{"formula": "stannite HgCu₂GeS₄", "sg": "I4̄2m, No. 121", "case": "+2% biaxial strain in the (001) plane, other dimensions held", "xc": "PBEsol", "ΔE vs. the undeformed cell [meV atom⁻¹]": 7.453, "⟨σ_∥⟩ (tension positive) [GPa]": 3.140}
{"formula": "zinc-blende CdS", "case": "+1.5% biaxial strain in the (110) plane, other dimensions held", "xc": "GLLB-SC", "harmonic mean of the directional hole effective masses [m₀]": 0.384, "observed": "unstrained CdS (P63mc): hole mass = 0.8 m_e (density-of-states)"}
{"formula": "rhombohedral GaLaO₃", "case": "started as R3c", "xc": "PBE", "volume per atom [Å3/atom]": 12, "observed": "volume = 11.91 Å³/atom (diffraction)"}
{"formula": "PdPt2Si3", "sg": "P4mm", "xc": "PBE", "density of states within about 0.4 eV of the Fermi energy [states/eV per atom]": 0.183}
{"formula": "Hg₅Se₂Te₃", "sg": "R3m, No. 160", "xc": "Stillinger-Weber (force field)", "B_0 [GPa]": 46}
{"formula": "PtTaS₄", "case": "ultrathin sheet, +3% biaxial strain in its plane", "xc": "PBE", "mean nearest-neighbour distance [angstrom]": 2.452, "height difference Δz between the highest and lowest atoms [angstrom]": 2.711, "shortest S–neighbor distance in the first coordination shell [angstrom]": 2.447, "longest S bond length in the first coordination shell [angstrom]": 2.513}
{"formula": "MoW₂O₉", "sg": "P3̄m1, No. 164", "xc": "PBE", "remark": "doubtful: it includes the strain energy of another functional's geometry", "ΔH_f [eV atom⁻¹]": -2.0}
{"formula": "palmierite-type Nb₂Ba₃O₈", "sg": "R3̄m, No. 166", "xc": "PBE", "volume per atom [Å3/atom]": 18, "observed": "volume = 17.29 Å³/atom (diffraction)"}
{"formula": "InSc₂N₃", "sg": "Immm, No. 71", "case": "+1.2% biaxial strain in the (001) plane", "xc": "PBEsol", "volume per atom [Å3/atom]": 12}
{"formula": "Ru₂SrBaO₆", "sg": "Amm2, No. 38", "xc": "rSCAN", "density of states within about 0.2 eV of the Fermi energy [states/eV per atom]": 0.545}
{"formula": "Rb5Cl3Br2", "sg": "Immm", "xc": "PBEsol", "remark": "doubtful", "harmonic mean of the directional hole effective masses [m₀]": 1.886}
{"formula": "Tl3AsS3", "sg": "R3m", "xc": "PBE", "computed electronic band gap [eV]": 1.2}
{"formula": "ZrMg₂GeO₆", "sg": "R3, No. 146", "xc": "SevenNet-l3i5 (machine-learned potential)", "volume per atom [Å3/atom]": 11}
{"formula": "W2VGe2Si4", "sg": "C2/m", "xc": "PET-OMAD-S (machine-learned potential)", "lowest ω_opt(Γ) (< 0 if imaginary) [cm^-1]": 145.4}
{"formula": "AlMn₃C", "sg": "Pm3̄m, No. 221", "case": "spins ferromagnetic", "xc": "PBE", "density of states within about 0.4 eV of the Fermi energy [states/eV per atom]": 0.795, "spin polarization ratio near the Fermi energy [%]": -33.33, "largest atomic spin magnetic moment [μ_B]": 1.442, "observed": "AlMn3C (perovskite type, Pm-3m): ordered moment = 1.25 μB (for Mn)"}
{"formula": "GeSe", "case": "ultrathin sheet", "xc": "LDA", "valence band maximum below the vacuum level [eV]": 4.4}
{"formula": "WNbSe₂Te₂", "sg": "P3m1, No. 156", "xc": "r²SCAN", "remark": "doubtful", "density of states within about 0.4 eV of the Fermi energy [states/eV per atom]": 0.452}
{"formula": "TiHfTe₄", "sg": "P3̄m1, No. 164", "case": "-1.5% uniaxial strain along [11-20]", "xc": "PBE+D3(BJ)", "average strain perpendicular to the loading direction [%]": 0.325}
{"formula": "ZrWTa₄C₆", "sg": "P3m1, No. 156", "xc": "TPSS", "density of states within about 0.4 eV of the Fermi energy [states/eV per atom]": 0.317}
{"formula": "MoTiN₂", "sg": "P6₃/mmc, No. 194", "xc": "r²SCAN", "density of states within about 0.2 eV of the Fermi energy [states/eV per atom]": 0.595, "Hill-averaged shear modulus G_H [GPa]": 213.6, "E_VRH [GPa]": 525.6, "elastic stiffness constant C11 [GPa]": 552.7, "elastic stiffness constant C12 [GPa]": 195.1, "elastic stiffness constant C13 [GPa]": 166.1}
{"formula": "InGa5P6", "sg": "Cm", "xc": "PBEsol", "computed min. direct gap [eV]": 1.347}
{"formula": "Cd₂As₃I", "sg": "C2/c, No. 15", "case": "+1.5% biaxial strain in the (001) plane", "xc": "PBEsol", "computed min. direct gap [eV]": 1.008}
{"formula": "MgGeN₂", "sg": "P3m1, No. 156", "case": "+1.6% biaxial strain in the (0001) plane", "xc": "LDA", "remark": "doubtful: the gap is so narrow that the bands may be crossed or inverted", "computed electronic band gap [eV]": 0.1, "observed": "MgGeN2 (Pna21): band gap = 4.28 eV (film, optical transmittance)"}
{"formula": "NbTe₂", "sg": "P6₃/mmc, No. 194", "xc": "PBE+D3(BJ)", "ΔH_f [eV atom⁻¹]": -0.4}
{"formula": "Al₂InAs₃", "sg": "P3m1, No. 156", "xc": "GW (G₀W₀@LDA)", "computed electronic band gap [eV]": 1.2}
{"formula": "FeSi-type RuSi", "xc": "r²SCAN", "computed min. direct gap [eV]": 0.399, "observed": "band gap = 0.26 eV (electrical transport)"}
{"formula": "BiAgS₂", "sg": "P3m1, No. 156", "xc": "HSE06", "computed min. direct gap [eV]": 2.177}
{"formula": "Ti₂ZrBa₃O₉", "sg": "P4mm, No. 99", "case": "-2% biaxial strain in the (001) plane", "xc": "PBEsol", "volume per atom [Å3/atom]": 13}
{"formula": "VCoB2", "sg": "I-4m2", "case": "at 7.5 GPa", "xc": "PBEsol", "ΔV/V [%]": -2.345}
{"formula": "NbPtS4", "case": "sheet", "xc": "PBE", "unit cell dimension a [angstrom]": 3.528, "lattice constant b [angstrom]": 6.032, "mean nearest-neighbour distance [angstrom]": 2.435, "height difference Δz between the highest and lowest atoms [angstrom]": 2.852, "shortest Nb–neighbor distance in the first coordination shell [angstrom]": 2.464, "longest Nb bond length in the first coordination shell [angstrom]": 2.499}
{"formula": "CrNaP₂S₇", "sg": "C2, No. 5", "case": "+2.4% biaxial strain in the (001) plane", "xc": "PBE", "largest atomic spin magnetic moment [μ_B]": 2.824, "ΔE vs. the undeformed cell [meV atom⁻¹]": 5.064, "⟨σ_∥⟩ (tension positive) [GPa]": 1.403}
{"formula": "PtIr₃Cu₆", "sg": "P6̄m2, No. 187", "case": "at 6 GPa", "xc": "SevenNet-0 (machine-learned potential)", "volume per atom [Å3/atom]": 13}